Simulation summary

When a neutral S monovacancy (VS) (site 2 of 6) in ordered W₀.₂₅Mo₀.₇₅S₁.₅Se₀.₅ [Cm, No. 8] (24-site supercell) is calculated with GFN1-xTB (tight binding) (remark: doubtful: it relaxed to a cell whose proportions differ from the given one's by over 8%), the calculated widest gap near the Fermi level is 0.550 eV and the calculated gap between filled and empty levels is 0.550 eV.
When the (100) surface of Cu2GaBSe4 [I-4] (5.3 Å film) is calculated with DFT-LDA, the surface energy is 0.95 J/m2.
When V₂FeCoPd₆Ni₆ [I4̄2m, No. 121] is calculated with MACE-MPA-0 (machine-learned potential), the shear modulus (Hill average) is 83.72 GPa, the Young's modulus (Hill average) is 219.5 GPa, the highest zone-centre vibration of the computed cell is 244.4 cm⁻¹, the energy of mixing from VFePd3Ni3 and VCoPd3Ni3 in the P-4m2 structure is 0.188 meV/atom, the Poisson's ratio (Hill average) is 0.311 and the longitudinal speed of sound in a polycrystal is 5.639 km/s.
We ran MACE-MPA-0+D3(BJ) (machine-learned potential) on ordered Al₀.₇₅In₀.₂₅N [Pmmm, No. 47] and found that its highest zone-centre vibration of the computed cell is 749.3 cm⁻¹.
When the (10-10) surface of NiFe [R-3m] (5.7 Å film) is calculated with DFT (PBEsol), the net magnetic moment is 1.72 μB/atom.
We ran HSE06@PBE on α-germanium(II) telluride [R3m, No. 160] and found that its calculated band gap is 0.61 eV. Experiment gives it an optical gap of 0.5 eV.
We ran MACE-MPA-0 (machine-learned potential) on a neutral O monovacancy (VO) (next to 6 Mg) in Mg₂ZnO₃ [P3̄m1, No. 164] (+1.2% equibiaxial strain in (0001) ∥ cubic {111}, supercell size: 24 atoms, pure elemental reservoirs) and found that its formation energy is 7.39 eV.
When a freestanding sheet of BiSbTe₃ is calculated with HSE06 hybrid DFT, the electron affinity is 4.41 eV.
When RuNiGeSi [Pm] is calculated with SevenNet-l3i5 (machine-learned potential), the bulk modulus is 179 GPa.
We ran HSE06 hybrid DFT on a sheet of CrPt3Se8 [P2/m] (1 layer) (remark: doubtful: this k-mesh is coarse for a metal) and found that its work function is 5.85 eV.
We ran r2SCAN meta-GGA on a neutral Cu antisite on the In site (CuIn) in chalcopyrite copper indium selenide (32-site supercell) (remark: doubtful) and found that its net spin moment of the cell is 0.449 μB and its largest spin moment on one atom is 0.050 μB.
When a neutral N monovacancy (VN) (site 2 of 6) in InGa₅N₆ [P3m1, No. 156] (36-atom cell, chemical potentials of the pure elements) is calculated with SevenNet-l3i5 (machine-learned potential), the formation energy is 4.28 eV.
We ran HSE06 hybrid DFT on the (112̄0) wurtzite aluminium nitride surface (film thickness 11.0 Å) and found that its calculated band gap is 4.18 eV. In experiments on bulk AlN (2H, P63mc), the band gap is 6.2 eV (direct).
When the (101) KAlTe₂ surface [I4/mcm, No. 140] (film thickness 10.7 Å) is calculated with PBE+D3, the ionization energy is 4.75 eV.
When a neutral N monovacancy (VN) (next to 3 Mo and 3 W) in ordered W₀.₂₅Mo₀.₇₅N [P6̄m2, No. 187] (32-atom cell, chemical potentials of the pure elements) is calculated with DFT-LDA (remark: doubtful: it includes the strain energy of another functional's geometry), the formation energy is 2.96 eV.
We ran DFT (PBEsol) on the (112̄0) hexagonal cadmium(II) telluride surface (film thickness 11.7 Å) and found that its calculated band gap is 1.42 eV. Experiment gives CdTe (P63mc) a band gap of 1.47 eV (film, UV-Vis absorption).
We ran DFT (PBE) on PbCdSSe [P3m1, No. 156] and found that its mean electron effective mass is 0.28 m_e.
When the (112̄0) TaAl surface [P6̄m2, No. 187] (film thickness 4.4 Å) is calculated with DFT (PBE), the density of states within about 0.2 eV of the Fermi level is 0.719 states/eV per atom.
When AgMgZn [Cmcm] is calculated with r2SCAN meta-GGA, the density of states within about 0.4 eV of the Fermi level is 0.266 states/eV per atom and the highest zone-centre vibration of the computed cell is 354.0 cm⁻¹.
When a neutral Ga-on-As antisite (next to 1 Ga and 3 In) in InGa2As3 [P3m1] (24-atom cell, from the pure elements) is calculated with DFT (PBE) (remark: doubtful), the formation energy is 1.40 eV.
When the (010) Ge₃Si₂C surface [Cm, No. 8] (film thickness 3.6 Å) is calculated with DFT (PBEsol), the ionization energy is 4.94 eV.
We ran DFT (PBEsol) on rock-salt PbSe [Fm-3m] and found that its highest zone-centre vibration of the computed cell is 95.46 cm⁻¹.
We ran DFT (PBEsol) on KLaMg2O4 [P4/mmm] and found that its lattice constant a is 4.036 Å, its lattice constant c is 7.120 Å, its density is 4.162 g/cm³, its mean distance to the nearest neighbour is 2.193 Å and its mean distance from K to its 8 nearest neighbours is 2.875 Å.
We ran DFT (PBE) on B6N3SbP2 [P31m] and found that its density is 4.097 g/cm³, its mean distance to the nearest neighbour is 1.735 Å, its lattice constant a is 5.193 Å, its lattice constant c is 5.043 Å, its mean distance from P to its 4 nearest neighbours is 1.905 Å and its mean distance from Sb to its 4 nearest neighbours is 2.121 Å.